Computed values

With SevenNet-l3i5 (machine-learned potential), we obtain for the (010) surface of TiCuAl4 in #38 (3.9 Å thick layer) a surface energy γ of 1.28 J m⁻². Calculations on the point defect V_Sb× in Au5Sb in #155 (cell size N_atoms = 24) with PBEsol yield an avg. 1NN radial relaxation around the defect (+ outward, − inward) of -0.091 Å and a maximum host-atom displacement Δr_max of 0.124 Å. With r2SCAN, we obtain for the point defect V_W× in TiW in #221 (cell size N_atoms = 32) an avg. 1NN radial relaxation around the defect (+ outward, − inward) of -0.047 Å and a maximum host-atom displacement Δr_max of 0.139 Å. With PBEsol, we obtain for cubic Na3SbSe4 an a-axis length of 7.407 Å, a mass per unit volume of 4.141 g/cm3, a mean nearest-neighbour distance of 2.705 Å and a minimum interatomic distance of 2.501 Å. In experiments on it, a = 7.48 Å (powder XRD).